| crystal | symmetry | lab value | method | calculated band gap [eV] |
|---|---|---|---|---|
| KNa3Al4Si4O16 | P6_3 | - | r2SCAN+rVV10 | 5.34 |
| Rb2Sr3I8 | C2/m | - | r2SCAN meta-GGA | 4.59 |
| NaRhO2 | P6_3/mmc | NaRhO2 (R-3m): band gap 1.8 eV (298 K, UV-vis diffuse reflectance) | r2SCAN+rVV10 | 1.56 |
| copper metavanadate | P-1 | - | r2SCAN+U | 1.96 |
| Ag2MgSiSe4 | I-42m | - | DD-r2SCANH with spin-orbit coupling | 2.18 |
| calcite-type InBO3 | R-3c | band gap 5.4 eV (powder) | DD-r2SCANH with spin-orbit coupling | 6.28 |
| Ca2Ga2O5 | Ima2 | - | r2SCAN meta-GGA | 3.00 |
| ScV2O4 | I41/amd | - | r2SCAN meta-GGA | 0.00 |
| Rb3SeF | Pm-3m | - | HSE06 hybrid DFT | 3.03 |
| K3Cu3P2 | R-3m | - | HSE06 hybrid DFT | 2.08 |
| chalcopyrite lithium indium diselenide | - | LiInSe2 (orthorhombic, Pna21): band gap 2.86 eV (direct) | GW (G₀W₀@HSE06) | 3.29 |
| Sr3Bi2O6 | I4/mmm | - | HSE06 hybrid DFT | 1.04 |